Calculated properties

[DFT (r2SCAN)] BeHg2Te3 (P3m1), As substituting for Te (site 4 of 6), 1 in 24: lattice parameter a = 4.404 Å, cell length c = 21.97 Å, mean separation between the doped site and its nearest neighbour (NN) = 2.208 Å, relative change in mean atomic volume = -1.199 %
[DFT (r2SCAN)] hexagonal intermetallic CoIn8 (P-62m, No. 189): lattice parameter a = 7.784 Å, cell length c = 4.013 Å, crystallographic density D_x = 7.708 g cm⁻³, mean distance to the closest neighbouring atom = 2.802 Å, shortest interatomic distance = 2.719 Å
[DFT (r2SCAN)] cubic Ba2TiPbO6 (barium titanium lead oxide) (Fm-3m, No. 225): lattice parameter a = 8.277 Å
[rev-vdW-DF2] trigonal TeSe2 (P-3m1, No. 164): lattice parameter a = 3.979 Å, cell length c = 5.906 Å, crystallographic density D_x = 5.853 g cm⁻³, mean distance to the closest neighbouring atom = 2.853 Å, average distance d_avg from Te to the 6 nearest atoms = 2.853 Å
[hybrid DFT (HSE06)] monoclinic NaZnSO4F (C2/c, No. 15), P incorporated on the O sublattice (P(O)) (site 2 of 2), 1 out of 16: lattice parameter a = 7.506 Å, b lattice parameter = 8.783 Å, cell length c = 7.054 Å, mean separation between the doped site and its nearest neighbour (NN) = 2.098 Å, relative change in mean atomic volume = 12.80 %
[DFT (r2SCAN)] orthorhombic InGa2N2As (Imm2, No. 44): lattice parameter a = 3.490 Å, b lattice parameter = 3.629 Å, cell length c = 15.12 Å, crystallographic density D_x = 6.193 g cm⁻³, mean distance to the closest neighbouring atom = 2.103 Å, shortest interatomic distance = 2.001 Å
[DFT (r2SCAN)] HfTa2VC3 (R3m): lattice parameter a = 3.117 Å, cell length c = 30.33 Å
[DFT (r2SCAN)] CuZnAs (F-43m): lattice parameter a = 5.760 Å, crystallographic density D_x = 7.086 g cm⁻³, mean distance to the closest neighbouring atom = 2.494 Å, shortest interatomic distance = 2.494 Å; vs measured: a = 5.872 Å (cubic)
[DFT (r2SCAN)] double perovskite Ba2LuIrO6, Pt incorporated on the Ir sublattice (Pt(Ir)), 1 out of 4: lattice parameter a = 8.290 Å, average nearest-neighbor distance at the 6-coordinate dopant site = 2.014 Å, relative change in mean atomic volume = 0.200 %
[DFT (r2SCAN)] orthorhombic TlCuHfSe3 (thallium copper hafnium selenide) (Cmcm, No. 63): lattice parameter a = 3.849 Å, b lattice parameter = 14.69 Å, cell length c = 10.15 Å; vs measured: a = 3.831, b = 14.409, c = 10.124 Å (single crystal, single-crystal X-ray diffraction, on the paper's own axes)
[DFT (r2SCAN)] hexagonal intermetallic Ti3Al (P6_3/mmc, No. 194), Cd incorporated on the Ti sublattice (Cd(Ti)), 1 out of 18: lattice parameter a = 5.775 Å, cell length c = 4.643 Å, average nearest-neighbor distance at the 12-coordinate dopant site = 2.903 Å, relative change in mean atomic volume = 0.859 %
[DFT (r2SCAN)] hexagonal LiBaP (lithium barium phosphide) (P-6m2, No. 187): lattice parameter a = 4.416 Å, cell length c = 4.517 Å
[DFT (r2SCAN)] hexagonal TiMoAlC (titanium molybdenum aluminum carbide) (P6_3mc, No. 186): lattice parameter a = 3.016 Å, cell length c = 13.58 Å
[DFT (r2SCAN)] monoclinic Sn3Ge3Si (Cm, No. 8), As incorporated on the Sn sublattice (As(Sn)) (site 5 of 6), 1 out of 18: lattice parameter a = 7.360 Å, b lattice parameter = 4.244 Å, cell length c = 24.64 Å, average nearest-neighbor distance at the 4-coordinate dopant site = 2.591 Å, relative change in mean atomic volume = -0.439 %
[DFT (r2SCAN)] Co2LiGe (P4/mmm): lattice parameter a = 2.843 Å, cell length c = 5.428 Å, crystallographic density D_x = 7.473 g cm⁻³, mean distance to the closest neighbouring atom = 2.416 Å, average distance d_avg from Li to the 14 nearest atoms = 2.597 Å
[DFT (r2SCAN)] cubic Mn13Si3 (manganese silicide) (Pm-3m, No. 221), Fe incorporated on the Mn sublattice (Fe(Mn)) (site 2 of 4), 1 out of 26 (remark: doubtful): lattice parameter a = 5.696 Å, average nearest-neighbor distance at the 8-coordinate dopant site = 2.473 Å, relative change in mean atomic volume = -0.906 %